Computed values

Measurements on NbPd3 (Pmmn) find a volume of 15.06 Å³/atom (diffraction). According to r²SCAN, β-NbPd3 has a mean atomic volume of 15 Å³/atom.